{"formula": "trigonal Al3Se2S", "sg": "P3m1", "case": "at 3 gigapascals", "xc": "rev-vdW-DF2", "theoretical minimum direct band gap [eV]": 2.244}
{"formula": "4H-carborundum", "case": "initial symmetry P63mc, configuration 1", "experiment": "SiC (cubic, F-43m): smallest direct gap = 6.0 eV (300 K)", "xc": "LDA", "theoretical minimum direct band gap [eV]": 3.390}
{"formula": "C14H24Pb2", "sg": "C2/m", "xc": "rVV10", "theoretical minimum direct band gap [eV]": 3.861}
{"formula": "tetragonal Li5HCl4", "sg": "I4/mmm", "case": "under uniaxial strain of +2% in the [110] direction", "xc": "PBEsol", "theoretical minimum direct band gap [eV]": 4.491}
{"formula": "hexagonal CsCuSe", "sg": "P63/mmc", "xc": "QSGW", "remark": "doubtful", "theoretical minimum direct band gap [eV]": 2.224}
{"formula": "monoclinic C2H2N6O4", "sg": "P21/c", "case": "at 6 gigapascals", "xc": "DD-RSH-CAM", "theoretical minimum direct band gap [eV]": 6.530}
{"formula": "C16H22Br6F2N2Si", "sg": "P-1", "xc": "HSE06+D3", "theoretical minimum direct band gap [eV]": 3.641}
{"formula": "HP1-silicon(IV) sulfide", "case": "-3.6% [001] uniaxial strain, lateral dimensions fixed", "xc": "vdW-DF-C09", "theoretical minimum direct band gap [eV]": 2.587}
{"formula": "orthorhombic dinitrogen oxide (N2O)", "sg": "Pnma", "xc": "GAM", "theoretical minimum direct band gap [eV]": 6.062}
{"formula": "orthorhombic Y3TaS7", "sg": "Cmcm", "xc": "revTPSS", "theoretical minimum direct band gap [eV]": 0.918}
{"formula": "tetradymite-type Sb2SeTe2", "experiment": "band gap = 0.34 eV (296 K, optical transmission)", "xc": "M05", "theoretical minimum direct band gap [eV]": 1.093}
{"formula": "Mg2Hg5STe6", "sg": "Cm", "xc": "HSE06", "theoretical minimum direct band gap [eV]": 0.675}